KAg2PS4 (I-42m): calculated and measured properties

Lattice constant a
- calculated, SCAN: 6.597 Å
- calculated, r2SCAN+D3: 6.617 Å
- calculated, HSE06+D3: 6.578 Å
- calculated, B3LYP: 6.679 Å
- calculated, DFT-LDA: 6.423 Å
- calculated, r²SCAN: 6.627 Å
- calculated, vdW-DF2: 6.877 Å
- calculated, GGA-PBE: 6.613 Å
- calculated, PBE+D3: 6.596 Å
- calculated, optB86b-vdW: 6.632 Å
- calculated, PBE0: 6.619 Å
- calculated, revTPSS: 6.65 Å
- calculated, GGA-PBEsol: 6.504 Å
- calculated, HSE: 6.619 Å
- expt.: 6.647 Å (diffraction)
- expt.: 6.598 Å (single crystal, 293 K, single-crystal X-ray diffraction)

Band gap
- calculated, B3LYP, on the r2SCAN structure: 2.57 eV
- calculated, HSE: 2.27 eV
- calculated, PBE0: 2.81 eV
- calculated, optPBE-vdW: 1.02 eV
- calculated, optB88-vdW: 0.89 eV
- calculated, mBJ: 2.38 eV
- calculated, DFT-LDA: 1.06 eV
- calculated, CAM-B3LYP, on the r2SCAN structure: 5.06 eV
- calculated, GGA-PBEsol: 1.17 eV
- calculated, GW (G0W0 from PBE): 2.24 eV
- calculated, HSE06, on the r2SCAN structure: 2.28 eV
- calculated, r²SCAN: 1.60 eV
- calculated, GGA-PBE: 1.24 eV
- calculated, GW (G0W0 from r2SCAN): 2.49 eV
- expt.: 2.92 eV (powder, optical absorption edge)

Volume
- calculated, PET-OMat-S+D3(BJ) (machine-learned potential): 21.79 Å³/atom
- calculated, optB86b-vdW: 22.24 Å³/atom
- calculated, MACE-MPA-0 (machine-learned potential): 23.42 Å³/atom
- calculated, GGA-PBE: 23.43 Å³/atom
- calculated, CAM-B3LYP+SOC: 23.8 Å³/atom
- calculated, r2SCAN0: 22.71 Å³/atom
- calculated, DFT-LDA: 20.95 Å³/atom
- calculated, GGA-PBEsol: 21.9 Å³/atom
- calculated, r²SCAN: 22.66 Å³/atom
- calculated, PET-OMat-S (machine-learned potential): 23.37 Å³/atom
- calculated, HSE: 23.2 Å³/atom
- calculated, PBE0: 23.14 Å³/atom
- calculated, optB88-vdW: 22.72 Å³/atom
- calculated, revPBE: 24.64 Å³/atom
- expt.: 22.56 Å³/atom (diffraction)

Lattice constant c
- calculated, GGA-PBE: 8.57 Å
- calculated, r²SCAN: 8.245 Å
- calculated, vdW-DF3-opt2: 8.096 Å
- calculated, optB88-vdW: 8.155 Å
- calculated, BLYP: 9.078 Å
- calculated, HSE: 8.474 Å
- calculated, GGA-PBEsol: 8.278 Å
- calculated, MS2: 8.269 Å
- calculated, DFT-LDA: 8.125 Å
- calculated, r2SCAN0: 8.245 Å
- calculated, revPBE: 8.834 Å
- calculated, PBE0: 8.452 Å
- calculated, r2SCAN+rVV10: 8.053 Å
- calculated, optB86b-vdW: 8.089 Å
- expt.: 8.155 Å (single crystal, 293 K, single-crystal X-ray diffraction)
- expt.: 8.169 Å (diffraction)